GGA-PBE gives B20 ruthenium monosilicide (ε = +3% along [111], all other strain components zero) a lowest optical phonon at the zone centre (negative if imaginary) of 156.6 cm⁻¹.
DFT-LDA predicts that NaBiO2 (R-3m) has an energy of formation of -1.2 eV per atom.
r2SCAN meta-GGA gives AlGa2N3 (P-3m1) a shear modulus (Hill average) of 179.2 GPa, a Young's modulus (Hill average) of 435.3 GPa, an elastic constant C11 of 549.1 GPa, an elastic constant C12 of 130.1 GPa and an elastic constant C13 of 81.03 GPa.
GGA-PBEsol predicts that elemental bismuth-V has a volume of 30 Å³ per atom. Experiment gives Bi (R-3m) a volume of 35.38 Å³/atom (diffraction).
MACE-MPA-0 (machine-learned potential) gives PdPtNi2O4 (C2/m) ((100)-plane biaxial strain: +2.4%, cell clamped out of plane) an energy relative to the unstrained cell of 8.926 meV/atom and a mean in-plane stress, positive in tension of 5.116 GPa.
r2SCAN meta-GGA gives YScInN3 (P3m1) an energy of formation of -1.4 eV per atom.
GGA-PBE predicts that InGa3O6 (Cm) has a theoretical band gap of 1.6 eV. Measurements on In0.5Ga1.5O3 (alloy, monoclinic beta-Ga2O3 type (dominant), C2/m) find a band gap of 4.55 eV (film).
GGA-PBEsol predicts that Sr6GaAs5 (P63/mcm) has a mean electron mass of 0.24 electron masses.